| Formula | Space group | System | Theory | Remark | Result | experiment |
|---|---|---|---|---|---|---|
| CaAgGa3 | I4mm, No. 107 | with the lattice vectors of BaAgGa3 | PBEsol+SOC | - | density of states within about 0.2 eV of the Fermi level 0.384 states/eV per atom | - |
| Au4Ga3P3 | P3m1 | - | DFT (PBEsol) | - | volume 18.4 Å³/atom | - |
| Sr3ZrTi2O9 | Cmmm | at 6 GPa | B3LYP | - | theoretical smallest direct gap 4.413 eV | - |
| Ag2PbTe3 | Cmc21, No. 36 | - | SevenNet-0 (machine-learned potential) | - | lowest optical phonon at the zone centre (negative if imaginary) 16.60 cm⁻¹ | - |
| PdSe2 | P21/c, No. 14 | (010) biaxial strain, ε = -2% | optB88-vdW | - | volume 21.7 Å³/atom | unstrained PdSe2 (Pbca): volume = 21.20 Å³/atom (diffraction) |
| cubic CaF2 | - | +0.5% [111] uniaxial strain | HSE06+BSE | - | binding energy of the lowest direct exciton 1.325 eV; energy of the lowest bright exciton 8.254 eV; refractive index at 589 nm with excitons 1.570 | unstrained CaF2 (Fm-3m): exciton binding energy = 1 eV (single crystal, from exciton peak to conduction band bottom, spectra accuracy about 0.6 eV, X-ray emission/quantum yield spectra); unstrained CaF2 (cubic, Fm-3m): refractive index = 1.4338 (single crystal, at 589 nm, 298 K) |
| Sr2Ca2AsBiO | I4mm, No. 107 | (110) biaxial strain, ε = +1.5% | r2SCAN meta-GGA | - | lattice constant a 4.748 Å; lattice constant c 17.10 Å; density 4.784 g/cm³; mean distance to the nearest neighbour 2.786 Å; shortest distance from Sr to its first shell of neighbours 2.543 Å; longest distance from Sr to its first shell of neighbours 3.477 Å | - |
| Zr3HfSe2Te6 | P2/m, No. 10 | +2.4% biaxial strain in (010), no Poisson relaxation | rev-vdW-DF2 | - | theoretical band gap 0.00 eV | - |
| InGa4Al2N7 | R3m, No. 160 | - | DFT-LDA | - | theoretical smallest direct gap 1.161 eV | - |
| C40 TaSi2 | P6422 | +2% uniaxial strain along [11-20] | DFT (PBEsol) | - | density of states within about 0.2 eV of the Fermi level 0.359 states/eV per atom; energy relative to the unstrained cell 6.143 meV/atom; uniaxial stress, positive in tension 6.770 GPa | - |
| YCo3B2 | P6/mmm, No. 191 | - | r2SCAN meta-GGA | - | density 7.455 g/cm³; mean distance to the nearest neighbour 2.203 Å; lattice constant a 5.000 Å; lattice constant c 2.956 Å; mean distance from the Y site to its 20 nearest neighbours 2.904 Å | a = 5.033, c = 3.037 Å (polycrystal, powder XRD) |
| Li2V2Se3S | P3m1, No. 156 | - | PET-OMAD-S (machine-learned potential) | - | volume 15.7 Å³/atom | - |
| Hg5BeS3Se3 | P3m1, No. 156 | - | DFT (PBEsol) | - | formation energy -0.24 eV/atom | - |
| Zr3Se2Te4 | P-3m1, No. 164 | (0001) biaxial strain, ε = -0.75% | SOGGA | - | density of states within about 0.2 eV of the Fermi level 0.303 states/eV per atom | - |
| VHg | Pm-3m, No. 221 | - | vdW-DF-cx | not the ground state | density of states within about 0.2 eV of the Fermi level 1.519 states/eV per atom; mean Fermi velocity 2.686 10⁵ m/s; spin polarisation near the Fermi level 30.46 %; largest spin moment on one atom 2.118 μB | - |
| BaVNiP2 | I-4m2 | - | DFT-LDA | - | volume 18.3 Å³/atom | - |
| Ga2Al5P7 | R3m | - | HSE06 hybrid DFT | - | formation energy -0.67 eV/atom | - |
| Sc3CoAg2 | P4/mmm | +2.25% biaxial strain in the (001) plane | MS0 | - | magnetic moment 0.12 μB/atom | - |
| NbW3S5Te3 | P3m1, No. 156 | (0001) biaxial strain, ε = +1.5% | r2SCAN+D3(BJ) | - | volume 21.3 Å³/atom | - |
| NiPS3 | C2/m, No. 12 | +2% [100] uniaxial strain | HSEsol | - | magnetic moment 0.00 μB/atom | - |
| ordered Ga0.75Al0.25N | P3m1, No. 156 | +0.8% [0001] uniaxial strain | DFT (PBEsol) | - | electron effective mass 0.20 m_e | - |
| Mo2Co5Ru | Amm2, No. 38 | - | SevenNet-l3i5 (machine-learned potential) | - | shear modulus (Hill average) 76.08 GPa; Young's modulus (Hill average) 206.8 GPa; Poisson's ratio (Hill average) 0.359; longitudinal speed of sound in a polycrystal 5.881 km/s; transverse speed of sound in a polycrystal 2.758 km/s; elastic Debye temperature 401.6 K | - |
| LaAuCuGa2 | P4/nmm | - | r2SCAN meta-GGA | - | theoretical band gap 0.00 eV | - |
| CsKOsO4 | I-4, No. 82 | - | DFT (PBEsol) | - | formation energy -1.37 eV/atom | - |